Computed values

crystal  space group  system  method  remark  result  experiment
tetragonal KNbO₃  -  -  PBEsol  -  volume 12.8 Å³/atom  volume = 12.98 Å³/atom (diffraction)
Ba₂LaNbS₆  C2/m, No. 12  -  PBE0@PBE  -  theoretical smallest direct gap 2.538 eV  -
ZnIn₂SnO₆  P-6m2, No. 187  at 5 GPa  PET-OMAD-S (machine-learned potential)  -  volume 12.3 Å³/atom  -
Si₃C  R3m, No. 160  -3% uniaxial strain along [1-100]  Tersoff (force field)  -  volume 14.2 Å³/atom  -
Ti₅NiBSi₂  Amm2, No. 38  +2% biaxial strain in the (001) plane  LDA  -  density of states within about 0.2 eV of the Fermi level 0.952 states/eV per atom  -
tetragonal BaTiO₃  -  -1.5% biaxial strain in the (100) plane  revPBE  -  hole mass (harmonic mean over directions) 1.144 m_e  -
InBAs₂  P3m1, No. 156  on the lattice of InBP2  LDA  -  density of states within about 0.2 eV of the Fermi level 0.209 states/eV per atom; mean Fermi velocity 4.851 10⁵ m/s  -
IrV₂RuO₆  R3, No. 146  -  r2SCAN+rVV10  -  density of states within about 0.2 eV of the Fermi level 0.502 states/eV per atom; spin polarisation near the Fermi level 100 %; largest spin moment on one atom 1.710 μB  -
β-tridymite SiO₂  -  +1.2% biaxial strain in the (0001) plane  PBEsol  -  volume 17.4 Å³/atom  unstrained SiO2 (P63/mmc): volume = 15.23 Å³/atom (diffraction)
ordered LiTa₀.₅Nb₀.₅O₃  R3, No. 146  R3 order with 77% unlike pairs  PBE  doubtful: it includes the strain energy of another functional's geometry  energy relative to the R3 order with 100% unlike pairs 52.13 meV/atom  -
Ta₂Co₃Ag  R-3m, No. 166  -  MACE-MPA-0 (machine-learned potential)  -  volume 13.9 Å³/atom  -
InTe₂  P-3m1, No. 164  +2% biaxial strain in the (001) plane, other dimensions held  r2SCAN  -  density of states within about 0.2 eV of the Fermi level 0.578 states/eV per atom  -